DFT results

At the r2SCAN+rVV10 level, GaInO3 II (uniaxially strained by +3% along [0001], zero transverse strain) shows a calculated VBM–CBM gap of 1.92 eV. In the lab, unstrained GaInO3 (β-Ga2O3 type, C2/m) shows a band gap of 3.3 eV (approximate). At the rev-vdW-DF2 level, monoclinic AlAs2B [C2/m, monoclinic] shows an average As-site bond length (first coordination sphere) of 2.131 Å. At the PBE+D3(BJ) level, monoclinic GeO6Si2 [C2, monoclinic] (ε_biax = +1% in the (001) plane) (remark: doubtful) shows a hole conductivity effective mass (directional harmonic mean) of 3.301 m_0. According to DFT (PBEsol), orthorhombic N8Si6Sr [Imm2, orthorhombic] (shear strain of +3% between the [001] and [100] directions) has a hole conductivity effective mass (directional harmonic mean) of 1.446 m_0, an E_strained − E_unstrained of 3.873 meV/atom and a tangential stress of 3.512 GPa. At the DFT (PBEsol) level, CuPt-ordered AlAs2Ga (uniaxial strain ∥ [0001]: -3%) (remark: without LO-TO splitting) shows a top zone-centre optical mode of 372 cm-1. At the DFT (PBEsol) level, cubic SiSn [Pm-3m, cubic] (remark: doubtful: it includes the strain energy of another functional's geometry) shows a formation energy of 0.40 eV/atom. According to DFT (r2SCAN), tetragonal CeS6Sr2W [P4/mmm, tetragonal] (remark: doubtful) has a magnetic moment of 0.01 μB per atom. According to DFT (PBE), rhombohedral Cd5S3Te2 [R3m, rhombohedral] has an average volume per atom of 29.9 Å³/atom. According to WC, pyrite-type CdS2 [Pa-3] has a calculated VBM–CBM gap of 1.06 eV. According to rVV10, Zr2Ti2CN3 [R3m] has a calculated VBM–CBM gap of 0.00 eV. According to DFT (r2SCAN), cubic InPd [Pm-3m, cubic] has an elastic stiffness coefficient c44 of 55.81 GPa, a melting temperature of 1165 K, a Poisson's ratio (Voigt–Reuss–Hill average) of 0.383, a polycrystalline longitudinal elastic wave velocity v_l of 4.117 km/s, an aggregate shear-wave velocity V_S of 1.790 km/s and an elastic-constant Debye temperature T_D of 231.8 K. Measurements on InPd (Pm-3m) find a melting point of 1285 °C (CsCl type). At the DFT (PBE) level, orthorhombic CdGeNa2O4 [Pmm2, orthorhombic] shows an average volume per atom of 12.3 Å³/atom. According to DFT (r2SCAN), hexagonal Ag2O [P-3m1] (-1% uniaxial strain along [11-20]) has a calculated VBM–CBM gap of 0.00 eV. Experiment gives unstrained Ag2O (Pn-3m) a band gap of 1.4 eV. According to vdW-DF-cx, tetragonal Cu2Se2Tl [I4/mmm, tetragonal] has an average volume per atom of 21.2 Å³/atom. According to PET-OMat-S (machine-learned potential), tetragonal Bi2GdIO4 [P4/mmm, tetragonal] (at 2 GPa) has an average volume per atom of 18.7 Å³/atom. Measurements on Bi2GdIO4 (P4/mmm) at ambient pressure find a volume of 18.45 Å³/atom (diffraction). At the LAK level, tetragonal LiMnO4P [P-42c, tetragonal] (remark: doubtful: it includes the strain energy of another functional's geometry) shows a formation energy of -2.51 eV/atom.